Simulation summary

Formula	Symmetry	Functional	Result	experimental value
In2Ag4Ca3	C2/m, monoclinic	vdW-DF	density of states within about 0.2 eV of the Fermi level 0.580 states/eV per atom	-
Sn4Mn3PdY2	P-4m2, tetragonal	PET-OMat-S (machine-learned potential)	volume 22 Å³/atom	-
HgCdO2	I-42d, tetragonal	MACE-MPA-0 (machine-learned potential)	volume 18 Å³/atom	HgCdO2 (C2/m): volume 15.04 Å³/atom (diffraction)
Ag3AsSe3	R3c, rhombohedral	r²SCAN	lattice constant a 11.38 Å; lattice constant c 8.962 Å; density 6.304 g/cm³; mean distance to the nearest neighbour 2.486 Å	a = 11.299, c = 8.759 Å (diffraction)